Computed values

PBEsol gives monoclinic Cu4Fe2SeS3 (space group Cm) a volume of 13.2 A^3/atom.
SevenNet-l3i5 (machine-learned potential) predicts that orthorhombic BeSiSb2 (space group Fdd2) has a volume of 24.6 A^3/atom.
MACE-MPA-0+D3(BJ) (machine-learned potential) predicts that trigonal Al5InAs4P2 (space group P3m1) (at 2 GPa) has a volume of 22.3 A^3/atom.
r²SCAN predicts that FeNiCo16 (space group C2/m) has a volume of 10.9 A^3/atom.
HSE06+D3 predicts that C3H3ClN2O3 (space group P21/m) has a volume of 11.7 A^3/atom.
LAK gives δ-SnAu (space group P63/mmc) ((0001)-plane biaxial strain: +2%) a volume of 25.8 A^3/atom. Experimentally, unstrained SnAu (P63/mmc) has a volume of 22.35 Å³/atom (diffraction).
PET-OMAD-S (machine-learned potential) gives SrSiO3 (space group Pm-3m) (-0.5% biaxial strain in the (001) plane) a volume of 9.7 A^3/atom. Measurements on unstrained SrSiO3 (C2/c) find a volume of 14.87 Å³/atom (293 K, diffraction).
PBEsol predicts that tetragonal IrHf (space group P4/mmm) has a volume of 16.9 A^3/atom.
PET-OMat-S (machine-learned potential) gives tetragonal Mo5W4Nb (space group P4/mmm) a volume of 16.2 A^3/atom.
r²SCAN gives NbV4Rh5 (space group P4/mmm) a volume of 13.9 A^3/atom.
optB88-vdW predicts that 4H-elemental silicon has a volume of 20.4 A^3/atom. Experimentally, Si (Fd-3m) has a volume of 20.02 Å³/atom (298 K, diffraction).
PBEsol predicts that rhombohedral RuSrBa2Se6 (space group R-3) has a volume of 27.9 A^3/atom.
PBEsol predicts that CoCuInSb (space group P2/m) has a volume of 17.2 A^3/atom.
r²SCAN+rVV10 predicts that monoclinic V2NiSe6 (space group C2/m) has a volume of 19.8 A^3/atom.
PET-OMat-S (machine-learned potential) predicts that tetragonal RuNiSrGe2 (space group I-4m2) ((100)-plane biaxial strain: -1.6%) has a volume of 18.5 A^3/atom.
r²SCAN predicts that tetragonal ordered In0.75Ga0.25P (space group I-42m) has a volume of 24.2 A^3/atom.
r²SCAN gives La4CuAg5 (space group Amm2) a volume of 25.7 A^3/atom.
PET-OMat-S (machine-learned potential) predicts that cubic Cu7Ru (space group Fm-3m) has a volume of 12.2 A^3/atom.
HSE06 predicts that orthorhombic NiZrSi2 (space group Cmcm) has a volume of 14.4 A^3/atom.
r²SCAN+D3(BJ) gives monoclinic C4O2Se4 (space group P21/c) (at 1.5 GPa) a volume of 17.3 A^3/atom.
SevenNet-l3i5 (machine-learned potential) predicts that cubic iridium monosilicide (space group Pm-3m) has a volume of 13.6 A^3/atom. Experimentally, IrSi (Pnma) has a volume of 13.99 Å³/atom (diffraction).
r²SCAN predicts that Ca3V2O8 (space group C2/m) (-0.75% uniaxial strain along [010]) has a volume of 12.9 A^3/atom.
PBEsol gives Mn3Cr5Fe3Si5 (space group R3m) (+1.5% biaxial strain in the (0001) plane) (remark: doubtful) a volume of 11.3 A^3/atom.
vdW-DF3-opt2 predicts that orthorhombic AlRu6Ti5 (space group Immm) has a volume of 14.2 A^3/atom.